Computed values

* Cs₂Rb₄OTe₂ (C2/m, #12): GGA-PBEsol polycrystalline shear wave velocity 1.406 km/s, Debye temperature (elastic) 138.9 K
* In₂B₂AsBi₃ (C2, #5): HSE06 hybrid DFT (remark: doubtful) theoretical band gap 0.2 eV
* Mn2CoGa (F-43m), +2.4% biaxial strain in the (001) plane: HSE06 hybrid DFT magnetization M 2.5 μ_B/atom [experimental value: unstrained Mn2CoGa (F-43m): saturation moment per atom = 0.5125 μB (polycrystal, 5 K, SQUID VSM magnetisation)]
* Sr3PtO4 (I4/mmm): GGA-PBEsol heat of formation -2.2 eV atom⁻¹
* Mg₄Te₃S (P4̄3m, #215): vdW-DF3-opt2 theoretical band gap 1.9 eV
* SnSi₃Ge₄ (Pm, #6): PET-OMat-S (machine-learned potential) highest zone-center phonon frequency of the computed cell 440.4 cm-1, E_mix (ref. SnGe and SiGe, both Pmna) 31.88 meV per atom
* MnRhPtSn (F-43m): r2SCAN meta-GGA density ρ 12.32 g/cc, average nearest-neighbour interatomic distance 2.743 angstrom, cell parameter a 6.335 angstrom, mean distance between the tin site and the 8 closest atoms 2.743 angstrom
* TiTaRuAl (Pmmm, #47): r2SCAN+SOC heat of formation -0.4 eV atom⁻¹
* AgAuBr₂Cl₂ (P1̄, #2): SevenNet-0+D3(BJ) (machine-learned potential) compression modulus 11 GPa
* LiCuIn₂TeSe₃ (Cm, #8): r2SCAN meta-GGA heat of formation -0.7 eV atom⁻¹
* Ta₂W₃Mo (Amm2, #38): PET-OMat-S (machine-learned potential) Hill-averaged shear modulus GH 95.63 GPa, Young's modulus (Voigt–Reuss–Hill average) 254.7 GPa, highest zone-center phonon frequency of the computed cell 229.6 cm-1, E_mix (ref. W₅Mo and Ta₅Mo, both Cmmm) -84.44 meV per atom, Poisson's ratio (Hill) 0.332, longitudinal acoustic velocity (polycrystalline average) 4.765 km/s
* In₄N₃Sb (Pmm2, #25): HSE06 hybrid DFT softest optical mode frequency at q = 0 (negative if unstable) 57.38 cm-1